Calculated properties

We ran DFT-PBEsol on Nb substituting for Ta in TaW6Mo in P4/mmm (1 in 4) and found that its energy of substitution is 0.1 eV.
We ran HISS+SOC on a (010) slab of alpha-lithium iridate in C2/m, no. 12 (8.4-Å-thick slab) and found that its calculated E_gap is 1.5 eV. Measurements on bulk Li2IrO3 (C2/m) find a band gap of 0.34 eV (optical conductivity onset).
We ran HSEsol on Sr10Si10O in C2/m, no. 12 and found that its D(E) averaged from about 0.4 eV below to about 0.4 eV above EF is 0.243 states/eV per atom.
When a neutral vacant O site (site 4 of 10) in magnesium hafnium titanium oxide Mg2HfTi3O10 in Cm, no. 8 (cell size N_atoms = 48) is calculated with DFT-HSE06, the average outward movement of the atoms coordinating the defect site is -0.092 angstrom and the maximum atomic displacement in the host lattice is 0.093 angstrom.
When a neutral vacant La site (17-fold site) in La5Si3O in Fmmm, no. 69 (36-atom supercell, referenced to the pure elements) is calculated with N12 (remark: doubtful: it includes the strain energy of another functional's geometry), the E_form is 3.0 eV.
We ran DFT-r2SCAN on the (100) surface of Ca2Pt2Sn in Immm (6.7 Å film) and found that its surface energy γ is 1.0 J/m2.
We ran DFT-HSE06 on Pb3SSe2 in P-1, no. 2 and found that its calculated maximum gap around the Fermi energy is 0.795 eV and its calculated E_LUMO − E_HOMO is 0.795 eV.
We ran HSE06+D3(BJ) on Cu2Bi2O2SSe in P4mm and found that its calculated direct gap Eg,dir is 1.490 eV and its hole eff. mass (directional harmonic avg.) is 0.598 m0. As measured, BiCuOS0.5Se0.5 (alloy, P4/nmm) has a band gap of 0.89 eV (infrared diffuse reflectance).
We ran DFT-r2SCAN on a (110) slab of intermetallic Sc2PdAu in P4/mmm, no. 123 (9.4-Å-thick slab) (remark: doubtful) and found that its D(E) averaged from about 0.2 eV below to about 0.2 eV above EF is 0.789 states/eV per atom.
We ran DFT-r2SCAN on a neutral La vacancy (3-fold site) in La8SiSb5 in I-4 (28-atom cell) and found that its average outward movement of the atoms coordinating the defect site is 0.183 angstrom and its maximum atomic displacement in the host lattice is 0.364 angstrom.
When a (100) slab of intermetallic CaNi2Ga2 in P4/nmm, no. 129 (8.2-Å-thick slab) is calculated with DFT-r2SCAN, the calculated E_gap is 0.0 eV.
We ran DFT-HSE06 on a (100) slab of intermetallic VRuAg2 in P4/nmm, no. 129 (8.8-Å-thick slab) and found that its electron work function is 4.2 eV.